crystal, symmetry, case, theory, result, measured
K2MgO7V2, "P42/mnm, No. 136", -, r2SCAN+U, shear modulus 18 GPa; elastic modulus 46 GPa, -
C4TaTi2V, "P63/mmc, No. 194", -, GGA-PBEsol, bulk modulus B0 299 GPa, -
AgAlCd2Se4, "I-42m, No. 121", -, r2SCAN+rVV10, density ρ 5.33 g cm⁻³; energy above the lowest-energy combination of other phases -1 meV per atom; atomisation energy per atom 3.26 eV atom⁻¹, -
Ca2Nb2O7, "P21, No. 4", -, HSE06, V/N 13 Å^3/atom, volume 12.75 Å³/atom (diffraction)
HfNi2S4, "I41/a, No. 88", -, r²SCAN, calculated band gap Eg 0.4 eV, -
BeGeN2, I-42d, "temperature: 300, mass of: Be, mass: 72.6", "Boltzmann equation in r2SCAN+rVV10, with Be's mass set to 72.6", "average lattice thermal conductivity at 300 K (BTE, r2SCAN) with the atomic mass of one element changed 67.21 W/(m·K); largest principal value of the r2SCAN BTE lattice thermal conductivity tensor at 300 K with the mass of one element artificially altered 72.59 W/(m·K); lattice thermal conductivity along the least conductive direction at 300 K (BTE, r2SCAN, one element's atomic mass modified) 64.52 W/(m·K); lattice thermal conductivity anisotropy κ_max/κ_min at 300 K with one element's mass changed (BTE, r2SCAN) 1.13; isotopically pure average lattice thermal conductivity at 300 K (r2SCAN, BTE, one element's mass changed) 70.90 W/(m·K); mean fractional linewidth ⟨Γ/ω⟩ at T = 300 K from the phonon BTE (r2SCAN, one element assigned a different mass) 0.50 %", -
BaIn4Te7, "P4/mbm, No. 127", -, "an independent-particle absorption spectrum (r2SCAN+rVV10, shifted to HSE06's gap)", long-wavelength birefringence in the independent-particle approximation 0.493; variation of the optical absorption onset with polarisation 0.24 eV; index of refraction n(λ → ∞) at the independent-particle level 3.84; electronic contribution to the relative permittivity at the independent-particle level 14.77; photovoltaic efficiency limit for an absorber thickness of 50 nm 4.8 %; calculated offset of the absorption edge above Eg 0.69 eV, -
Bi2CaO4, "Pbam, No. 55", -, r2SCAN+rVV10, calculated band gap Eg 2.5 eV, -
CdO3Pt, "Pmma, No. 51", -, HSE06, formation energy from the elements -0.8 eV atom⁻¹, -
Cu5Te4, "P4mm, No. 99", -, r²SCAN, root mean square Fermi velocity 5.45 10⁵ m/s; plasma frequency ωp along a 4.53 eV; plasma frequency along the b axis 4.53 eV; plasma frequency along the c axis 2.40 eV, -
AlCaLiN2, "P21/c, No. 14", -, r2SCAN+rVV10, formation energy from the elements -1.3 eV atom⁻¹, -
AgCuS4Sb2, "P21/m, No. 11", -, HSE06, calculated smallest direct gap 1.61 eV, -